Simulation summary

Calculations on HgZnMn₂Sb₄ (space group P3̄m1, #164) with GGA-PBE (remark: not the ground state) yield a theoretical Eg of 0.00 eV. Calculations on SnSi₄C₅ (space group P3m1, #156) (ε_biax = -3.6% in the (0001) plane, all other strains zero) with GW (G₀W₀@PBE) yield a theoretical Eg of 0.91 eV. With r2SCAN+rVV10, we obtain for Ti2NbCN2 (space group Amm2) (-1% biaxial strain in the (100) plane) a theoretical Eg of 0.00 eV. Experimentally, Cd0.5Zn0.5S0.5Se0.5 (wurtzite, P63mc) has a band gap of 2.45 eV (film, 300 K, optical transmission). Calculations on ZnCdSeS (space group Pmm2, #25) (ε_biax = -3% in the (001) plane) with r2SCAN meta-GGA yield a theoretical Eg of 1.41 eV. With HSE03, we obtain for HfSiC₂ (space group P3m1, #156) a theoretical Eg of 1.15 eV. Calculations on RuTiSr₂O₆ (space group P4/mmm, #123) with HSE06 hybrid DFT yield a theoretical Eg of 0.00 eV. Calculations on In₂SeS (space group P3̄m1, #164) (ε_biax = -4.5% in the (0001) plane, all other strains zero) with HSE06 hybrid DFT yield a theoretical Eg of 1.88 eV. Calculations on AlBiO₃ (space group Imma, #74) with LAK yield a theoretical Eg of 2.23 eV. Measurements on ZnGeN2 (Pna21) find a band gap of 3.2 eV (powder, diffuse reflectance at room temperature). Calculations on orthorhombic zinc germanium dinitride (space group Pna2₁, #33) with PBE+D3(BJ) yield a theoretical Eg of 1.69 eV. With PBE+U, we obtain for TiZr₃O₈ (space group C222, #21) (ε_biax = -1.5% in the (100) plane) a theoretical Eg of 3.15 eV. With HSE06@PBE, we obtain for Na2YSe2F (space group Cmmm) a theoretical Eg of 2.09 eV. With HSE06@PBE, we obtain for GeSi₅C₆ (space group P3m1, #156) (ε_biax = -3% in the (0001) plane) a theoretical Eg of 2.43 eV. With HSE03, we obtain for Sc4AlN5 (space group C2/m) a theoretical Eg of 1.02 eV. Calculations on buetschliite (CaK₂C₂O₆) with DFT-LDA yield a theoretical Eg of 4.32 eV. Calculations on ZrSi₃O₈ (space group P3m1, #156) with HSE06@PBE yield a theoretical Eg of 6.17 eV. Calculations on PbSr₂GeO₆ (space group Fm3̄m, #225) (in the unit cell of Sr₂PbSnO₆) with rSCAN yield a theoretical Eg of 0.00 eV. With GW (G₀W₀@PBE), we obtain for ZnMgTe₂ (space group P3m1, #156) a theoretical Eg of 2.15 eV. Calculations on an atomically thin sheet of elemental phosphorus with GGA-PBE yield a theoretical Eg of 0.90 eV. Calculations on BTaO₄ (space group I4₁/amd, #141) with r2SCAN meta-GGA yield a theoretical Eg of 4.04 eV. With r2SCAN meta-GGA, we obtain for cementite-type Cr₃C a theoretical Eg of 0.00 eV. Calculations on an atomically thin sheet of TeMoO₆ with GGA-PBEsol (remark: doubtful: the gap is so narrow that the bands may be crossed or inverted) yield a theoretical Eg of 0.03 eV. With GGA-PBE, we obtain for AlV (space group P4/mmm, #123) (in the unit cell of TiAl) a theoretical Eg of 0.00 eV. Experiment gives SnS (Pnma) a band gap of 1.07 eV. With HSE06 hybrid DFT, we obtain for stannous sulfide (space group P6₃/mmc, #194) a theoretical Eg of 0.00 eV. With PBE0@PBE, we obtain for AlInO₃ (space group R32, #155) a theoretical Eg of 4.90 eV.